Q: What does r2SCAN+rVV10 give for Ac1 H1 Rb1 Sb1 [P4/nmm]?
A: The volume is 32.2 Å³/atom.

Task: estimate the DFT (r2SCAN) result for Na2 O3 P1 [C2/m].
Answer: volume 13.0 Å³/atom

Task: estimate the r2SCAN+rVV10 result for I2 Te2 Th1 [C2/m].
Answer: volume 40.1 Å³/atom
In experiments on it, the volume is 39.44 Å³/atom (diffraction).

Task: estimate the DFT (r2SCAN) result for Sm9S8F11 [Imm2].
Answer: volume 16.7 Å³/atom

Q: What does DFT (r2SCAN) give for InHfS2 (indium hafnium sulfide) [R-3m]?
A: The volume is 24.0 Å³/atom.

Task: estimate the DFT (r2SCAN) result for Ge2 N3 Na1 [Cc].
Answer: volume 12.1 Å³/atom

Task: estimate the r2SCAN+rVV10 result for CsCuO (cesium copper oxide) [Cmcm].
Answer: volume 25.2 Å³/atom
Measurements on CsCuO (Cmcm) find a volume of 25.60 Å³/atom (diffraction).

Q: What does DFT (r2SCAN) give for La3Lu5Ni8 [Pm-3m]?
A: The volume is 19.2 Å³/atom.

Q: What does DFT (PBE) give for ScIrAs (scandium iridium arsenide) [P-62m]?
A: The volume is 16.7 Å³/atom.

Q: What does DFT (r2SCAN) give for Pd9P (palladium phosphide) [Cm]?
A: The volume is 15.4 Å³/atom.

Q: What does r2SCAN+rVV10 give for AgGaSnS4 (silver gallium tin sulfide) [I-4]?
A: The volume is 23.6 Å³/atom.

Q: What does r2SCAN+rVV10 give for Be1 O4 S1 [I-4]?
A: The volume is 11.3 Å³/atom.
As measured, it has a volume of 11.59 Å³/atom (diffraction).

Q: What does DFT (r2SCAN) give for ScIrSb [F-43m]?
A: The volume is 20.9 Å³/atom.

Q: What does r2SCAN+rVV10 give for Bi2Pd2Pt7Te6 (bismuth palladium platinum telluride) [Cm]?
A: The volume is 22.6 Å³/atom.

Q: What does r2SCAN+D3 give for Br1 La1 O4 S1 [R3m]?
A: The volume is 17.2 Å³/atom.

Task: estimate the r2SCAN+rVV10 result for LaRuP [P4/nmm].
Answer: volume 21.6 Å³/atom

Task: estimate the DFT (r2SCAN) result for CaCu2S2 (calcium copper sulfide) [P-3m1].
Answer: volume 17.1 Å³/atom

Q: What does DFT (PBE) give for the Rb-Pd compound RbPd5 [P6/mmm]?
A: The volume is 19.8 Å³/atom.

Task: estimate the DFT (r2SCAN) result for A15 Nb3Ga.
Answer: volume 17.2 Å³/atom
Experimentally, it has a volume of 17.21 Å³/atom (diffraction).

Q: What does DFT (r2SCAN) give for DyOs2AlC [Cmcm]?
A: The volume is 15.7 Å³/atom.

Q: What does r2SCAN+rVV10 give for half-Heusler NbRuSb [F-43m]?
A: The volume is 19.3 Å³/atom.

Q: What does r2SCAN+rVV10 give for Cs1 S3 Te1 Zr2 [I4/mmm]?
A: The volume is 27.9 Å³/atom.

Q: What does r2SCAN+U give for Ba2CeNiO6 (barium cerium nickel oxide) [Fm-3m]?
A: The volume is 13.9 Å³/atom.

Task: estimate the DFT (r2SCAN) result for Pt3Ga5Si (platinum gallium silicide) [P3m1].
Answer: volume 17.1 Å³/atom